First-principles data

Ir3NdB2 (space group P6/mmm) | r²SCAN | magnetic moment per atom 0.6 Bohr magnetons per atom
Sn2Cd2S3Te (space group Pmmm), at a pressure of 2 GPa | WC | N(E) within ~0.2 eV of EF 0.194 states/eV per atom
TaLiF3 (space group R-3) | PBE | atomic volume 11 Å³ per atom
Zn2SeTe (space group P3m1) | HSEsol | computed Eg 1.4 eV [measured: ZnSe0.5Te0.5 (alloy, F-43m): band gap 2.12 eV]
Ni3Co3Fe2 (space group Pmmm) | MEAM (force field) | bulk elastic modulus 206 GPa
TlGaSb2 (space group P4/mmm) | SCAN (remark: doubtful: the k-mesh, or the interpolation on it, may be too coarse) | N(E) within ~0.2 eV of EF 0.394 states/eV per atom | mean magnitude of the group velocity on the Fermi surface 7.470 10⁵ m/s
B3 MgSe | r²SCAN | heat of formation -1.5 eV atom⁻¹ [measured: MgSe (Fm-3m): formation enthalpy -293 kJ/mol, or -1.52 eV/atom (powder, tabulated experimental enthalpy)]
Cu3Au-type Ir3Ta | PBE | N(E) within ~0.2 eV of EF 0.368 states/eV per atom | mean magnitude of the group velocity on the Fermi surface 5.987 10⁵ m/s
B4N3P (space group Pmm2) | PBE+D4 | directionally averaged hole effective mass (harmonic mean) 0.449 mₑ
ScLuAl2O6 (space group Pmma), at 2 GPa | PBE | me* 1.57 mₑ
wurtzite CdO (space group P63mc) | PET-OMAD-S (machine-learned potential) | atomic volume 16 Å³ per atom [measured: CdO (Fm-3m): volume 12.94 Å³/atom (diffraction)]
Ba3FeIr2O9 (space group P63/mmc) | r²SCAN | computed gap between occupied and unoccupied bands at the sampled k-points (may overestimate the band gap, reported as 0 below 0.1 eV) 0.00 eV
W2ZnMgO8 (space group P2), +2.4% [001] uniaxial strain, lateral dimensions fixed | PBEsol | computed minimum direct band gap 3.107 eV
Sn5CdO6 (space group P4mm) | r²SCAN+D3(BJ) | atomic volume 17 Å³ per atom
TiIn2MnO6 (space group P-6m2), -2% axial strain in the [11-20] direction | revPBE | computed Eg 0.0 eV
CoPtGeSi (space group Pm), biaxially strained by +3% in the (100) plane | PET-OMAD-S (machine-learned potential) | atomic volume 14 Å³ per atom
MoWTe4, 2D sheet, both in-plane lattice constants changed by +1.2% | Stillinger-Weber (force field) | strain energy 3.469 meV per atom | average in-plane stress (tensile positive) 1.214 N/m
HfK2F6 (space group C2/c), biaxially strained by +2% in the (001) plane | HSE06@PBE | computed Eg 9.4 eV
SnGe (space group F-43m) | PBEsol | isotropic shear modulus μ (Hill approximation) 30.85 GPa | E_VRH 77.40 GPa | C11 82.01 GPa | C12 37.79 GPa | C44 38.56 GPa | Hill-averaged Poisson ratio 0.254
Sr2YSbO6 (space group Fm-3m) | r²SCAN | a 8.311 Å | ρ 5.575 g/cm3 | average nearest-neighbor distance 2.185 Å
NbSi3C2Ge2 (space group P3m1), at a pressure of 4 GPa | PET-OMat-S (machine-learned potential) | atomic volume 14 Å³ per atom
Ti5ZrN6 (space group C2/m) | PBE | atomic volume 10 Å³ per atom
Ir5La (space group P6/mmm) | r²SCAN | atomic volume 18 Å³ per atom [measured: volume 17.63 Å³/atom (diffraction)]
LiNbS3 (space group R-3), -0.75% uniaxial strain along [1-100] | PET-OMat-S (machine-learned potential) | atomic volume 20 Å³ per atom